| Crystal | Space group | System | Theory | Remark | Result | experiment |
|---|---|---|---|---|---|---|
| CHf2S | No. 166 | neutral Hf-on-S antisite defect (Hf_S), 28-site supercell | PBE | - | D(E) averaged from about 0.4 eV below to about 0.4 eV above E_F 0.389 states/eV per atom | - |
| ZrV2CN2 | P3m1 | S substituting for N (next to 3 V and 3 Zr), 25% S | rSCAN | - | D(E) averaged from about 0.4 eV below to about 0.4 eV above E_F 0.629 states/eV per atom | - |
| Au2Ga2In | No. 194 | neutral Au-on-Ga antisite defect (Au_Ga), 30-site supercell | PBE | - | D(E) averaged from about 0.4 eV below to about 0.4 eV above E_F 0.365 states/eV per atom | - |
| WC-type molybdenum monophosphide | - | substitutional Se on the P site (Se_P), 25% Se doping, -0.8% biaxial strain in the (0001) plane | PBE | doubtful: the average over energy may be far from the value at the Fermi level itself, and can even change the other way | D(E) averaged from about 0.4 eV below to about 0.4 eV above E_F 0.421 states/eV per atom | - |
| CGe3Si2 | No. 156 | substitutional Al on the Ge site (Al_Ge) (site 2 of 3), 8.33% Al doping | LDA | - | D(E) averaged from about 0.4 eV below to about 0.4 eV above E_F 0.142 states/eV per atom | - |
| Ta2PdSe6 | - | Cl substituting for Se (site 3 of 3) in a sheet, 5.56% Cl | PBEsol | - | D(E) averaged from about 0.4 eV below to about 0.4 eV above E_F 0.203 states/eV per atom | - |
| NbS3SeW | No. 156 | neutral vacancy on the S sublattice (V_S) (site 3 of 3), 24-site supercell | GFN1-xTB (tight binding) | - | D(E) averaged from about 0.4 eV below to about 0.4 eV above E_F 0.532 states/eV per atom | - |
| HfZrMo4 | F-43m | - | RPBE | - | D(E) averaged from about 0.4 eV below to about 0.4 eV above E_F 0.619 states/eV per atom | - |
| PtCoO2 | R-3m | neutral O vacancy, 28-atom cell | PBEsol | - | D(E) averaged from about 0.4 eV below to about 0.4 eV above E_F 0.363 states/eV per atom | - |
| BaMg4Si3 | No. 123 | substitutional Ge on the Si site (Ge_Si) (9-fold site), 16.7% Ge doping | LDA | - | D(E) averaged from about 0.4 eV below to about 0.4 eV above E_F 0.190 states/eV per atom | - |
| CdLi2Pd | No. 225 | neutral vacancy on the Li sublattice (V_Li), 32-site supercell | WC | - | D(E) averaged from about 0.4 eV below to about 0.4 eV above E_F 0.312 states/eV per atom | - |
| RuIr3O8 | Cmmm | - | LDA | - | D(E) averaged from about 0.4 eV below to about 0.4 eV above E_F 0.491 states/eV per atom; shear modulus (VRH average) 96.79 GPa; aggregate Young's modulus Y (VRH) 264.3 GPa | - |
| Al6Zn | No. 166 | neutral N interstitial (N_i), 28-site supercell | LDA | - | D(E) averaged from about 0.4 eV below to about 0.4 eV above E_F 0.356 states/eV per atom | - |
| MoNbSSe3 | No. 156 | - | SCAN | doubtful | D(E) averaged from about 0.4 eV below to about 0.4 eV above E_F 0.357 states/eV per atom | - |
| manganese aluminium boride MAB phase | - | - | PBE | - | D(E) averaged from about 0.4 eV below to about 0.4 eV above E_F 0.581 states/eV per atom; electron spin polarization in an energy window around E_F 16.57 %; maximum site-projected spin moment 0.338 μB | ordered moment 0.71 μB (for Mn, 1.6 K, neutron powder diffraction) |
| AlMoRu2 | No. 225 | substitutional Si on the Al site (Si_Al), 1 of 8 replaced | AM05 | - | D(E) averaged from about 0.4 eV below to about 0.4 eV above E_F 0.768 states/eV per atom | - |
| CIn2Te | No. 160 | - | PBE+D4 | - | D(E) averaged from about 0.4 eV below to about 0.4 eV above E_F 0.037 states/eV per atom | - |
| ordered Hf0.4Zr0.4Ti0.2N | No. 166 | substitutional B on the N site (B_N) (next to 3 Hf and 3 Zr), 20% B doping | PBEsol | - | D(E) averaged from about 0.4 eV below to about 0.4 eV above E_F 0.405 states/eV per atom | - |
| MoTe2 | P21/m | - | PBE+D3(BJ) | - | D(E) averaged from about 0.4 eV below to about 0.4 eV above E_F 0.365 states/eV per atom | - |
| C3HfTa2 | No. 139 | - | TPSS | - | D(E) averaged from about 0.4 eV below to about 0.4 eV above E_F 0.287 states/eV per atom | - |
| AsGa2N | No. 160 | substitutional C on the N site (C_N), 1 of 7 replaced | r²SCAN | - | D(E) averaged from about 0.4 eV below to about 0.4 eV above E_F 0.110 states/eV per atom | - |
| BiSb3Te6 | No. 8 | neutral vacancy on the Te sublattice (V_Te) (next to 1 Bi and 2 Sb), 30-site supercell | PBE+D3 | doubtful: the average over energy may be far from the value at the Fermi level itself, and can even change the other way | D(E) averaged from about 0.4 eV below to about 0.4 eV above E_F 0.186 states/eV per atom | - |
| In3GaAs2Sb2 | Pm | - | PBE+D3(BJ) | - | D(E) averaged from about 0.4 eV below to about 0.4 eV above E_F 0.406 states/eV per atom | - |
| Ru2CoNi | Pmmm | Fe substituting for Ru, 12.5% Fe | PBEsol | - | D(E) averaged from about 0.4 eV below to about 0.4 eV above E_F 1.316 states/eV per atom; electron spin polarization in an energy window around E_F -5.75 %; net spin magnetization integrated over the cell 7.607 μB; maximum site-projected spin moment 2.458 μB | - |